PBEsol predicts that monoclinic MnFe4 in C2/m (biaxial ε∥ = +1.2%, (001) plane) has a length of lattice vector a of 11.70 Å, a lattice parameter b of 4.009 Å, a length of lattice vector c of 2.393 Å, a mass per unit volume of 8.325 g/cm³, an average nearest-neighbour interatomic distance of 2.393 Å and a distance from iron to the closest atom in its first coordination shell of 2.393 Å.
PBEsol gives orthorhombic KAg2AsO4 in I222 a length of lattice vector a of 5.856 Å, a lattice parameter b of 5.899 Å, a length of lattice vector c of 7.043 Å, a mass per unit volume of 5.375 g/cm³ and an average nearest-neighbour interatomic distance of 2.000 Å.
PBEsol predicts that BeO in P42/mnm (-0.5% biaxial strain in the (001) plane) has a length of lattice vector a of 4.591 Å, a length of lattice vector c of 2.697 Å, a mass per unit volume of 2.923 g/cm³, an average nearest-neighbour interatomic distance of 1.616 Å, a distance from beryllium to the closest atom in its first coordination shell of 1.616 Å and a maximum first-shell bond length around beryllium of 1.667 Å. Experimentally, unstrained BeO (rutile, P42/mnm) has a density of 2.69 g/cm³ (high-temperature form, above about 2050 C). Experimentally, unstrained BeO (β, P42/mnm) has a = 4.75, c = 2.74 Å.
r²SCAN predicts that hexagonal PtNi7 in P-6m2 (biaxial ε∥ = -2.4%, (0001) plane) has a length of lattice vector a of 4.897 Å, a length of lattice vector c of 4.210 Å, a mass per unit volume of 11.51 g/cm³, an average nearest-neighbour interatomic distance of 2.429 Å, a distance from platinum to the closest atom in its first coordination shell of 2.448 Å and a maximum first-shell bond length around platinum of 2.550 Å.
r²SCAN predicts that rhombohedral Ag3Cu2NiIn2 in R3m (under 20 GPa pressure) has a length of lattice vector a of 4.298 Å, a length of lattice vector c of 21.15 Å, a mass per unit volume of 10.88 g/cm³, an average nearest-neighbour interatomic distance of 2.528 Å, a distance from silver to the closest atom in its first coordination shell of 2.588 Å and a maximum first-shell bond length around silver of 3.097 Å.
r2SCAN+rVV10 gives C10H22MnN4O16P4 in P-1 (at 7.5 GPa) a length of lattice vector a of 6.556 Å, a lattice parameter b of 8.411 Å, a length of lattice vector c of 8.563 Å, a mass per unit volume of 2.420 g/cm³, an average nearest-neighbour interatomic distance of 1.174 Å and a distance from phosphorus to the closest atom in its first coordination shell of 1.493 Å. Measurements on C10H22MnN4O16P4 (P-1) find a = 7.441, b = 8.566, c = 9.68 Å (single crystal, 153 K, single-crystal X-ray diffraction, on the paper's own axes).
r²SCAN predicts that tetragonal ordered Hf0.2Zr0.8Zn in P4/mmm has a length of lattice vector a of 3.313 Å, a length of lattice vector c of 16.58 Å, a mass per unit volume of 7.938 g/cm³, an average nearest-neighbour interatomic distance of 2.863 Å, a distance from zinc to the closest atom in its first coordination shell of 2.836 Å and a maximum first-shell bond length around zinc of 3.362 Å.
r²SCAN predicts that tetragonal Pb3Ti2O5F4 in I4/mmm (under 4 GPa pressure) has a length of lattice vector a of 3.883 Å, a length of lattice vector c of 23.16 Å, a mass per unit volume of 8.305 g/cm³, an average nearest-neighbour interatomic distance of 2.150 Å, a distance from oxygen to the closest atom in its first coordination shell of 1.922 Å and a maximum first-shell bond length around oxygen of 1.942 Å.